Simulation summary

| Compound | Space group | System | Method | Remark | Result | experimental value |
|---|---|---|---|---|---|---|
| ordered Mg0.5Hg0.25Zn0.25S | P4mm, #99 | - | r2SCAN meta-GGA | doubtful: it relaxed to a cell whose proportions differ from the given one's by over 8% | calculated band-gap energy 0.0 eV | - |
| W3MoS6Se2 | P3m1 | - | DFT-LDA | - | calculated band-gap energy 0.7 eV | - |
| As2 Cd1 Mg1 O7 | C2, #5 | - | DFT (PBEsol) | - | calculated band-gap energy 2.2 eV | - |
| M'-YTaO4 | P2/c, #13 | - | HSE06@PBE | - | calculated band-gap energy 6.0 eV | optical gap = 5.1 eV (at an unstated temperature, from absorption and luminescence, on a powder) |
| Ag1 As1 Se2 | R-3m, #166 | - | DFT (PBE) | doubtful: the gap is so narrow that the bands may be crossed or inverted | calculated smallest direct gap 0.806 eV | Ag1 As1 Se2 (rocksalt (B1), Fm-3m): band gap = 0.9 eV |
| TaNbCSi | R3m | - | PET-OMAD-S (machine-learned potential) | without LO-TO splitting | highest optical phonon frequency at Γ 663 cm-1 | - |
| C3 Nb1 Ta1 V1 | C2/m, #12 | C2/m site ordering, fraction of unlike pairs = 56% | r2SCAN meta-GGA | - | theoretical density 9.542 g/cm³; average nearest-neighbor distance 2.168 angstrom; unit-cell parameter a 15.97 angstrom; lattice parameter b 3.103 angstrom; cell length c 5.380 angstrom; interaxial angle β in the conventional cell 109.7 deg | - |
| zinc-blende InP | - | -4.5% (001) biaxial strain | SevenNet-0 (machine-learned potential) | - | lowest Γ-point phonon frequency excluding acoustic modes (imaginary reported as negative) 274.2 cm-1 | - |
| Al3 B5 N8 | P3m1, #156 | - | r²SCAN+D3(BJ) | - | DOS within ~0.4 eV of EF 0.158 states/eV per atom | - |
| In1 Li1 O6 Sn2 | R3, #146 | - | DFT (PBEsol) | - | atomic volume 12 Å³/atom | - |
| TlGaTe2 | I4/mcm | -3% uniaxial strain along [001] | MACE-MPA-0 (machine-learned potential) | - | strain energy Es 5.657 meV per atom; uniaxial stress (tension positive) -1.800 GPa | - |
| Pb1 Se2 Zn1 | R-3m, #166 | -3.6% (0001) biaxial strain | DFT (PBEsol) | without LO-TO splitting | highest optical phonon frequency at Γ 168 cm-1 | - |